First-principles data

C12H10Cl2HgN2O4 (space group P-1, no. 2), external pressure of 0.5 GPa
functional: r²SCAN+D3(BJ)
volume: 10.7 Å³ per atom
experiment: C12H10Cl2HgN2O4 (P-1) at ambient pressure: volume 11.63 Å³/atom (298 K, diffraction)

W-Mo-Ru-Co compound WMoRuCo5 (space group P1, no. 1)
functional: r2SCAN meta-GGA
volume: 11.7 Å³ per atom

ordered Ga2Te0.5Se2.5 (space group C2, no. 5)
functional: r2SCAN meta-GGA
volume: 22.6 Å³ per atom

potassium barium phosphide KBaP (space group F-43m, no. 216)
functional: SCAN
volume: 37.1 Å³ per atom